DFT results

mullite-type PbAlO(BO₃) was studied in HSE06 hybrid DFT, where its bulk modulus equals 83 GPa.
SrFe12O19 in P63/mmc was studied in r²SCAN+rVV10, where its cohesive energy equals 5.43 eV per atom.
spinel ZnCo₂O₄ was studied in RPBE, where its theoretical least direct gap equals 0.76 eV. In the lab, ZnCo2O4 (Fd-3m) shows a band gap of 1.3 eV (film, x-ray photoemission and absorption with optical spectroscopy).
Within optB86b-vdW, Tl3AsSe3 in R3m is found to have a bulk modulus of 23 GPa.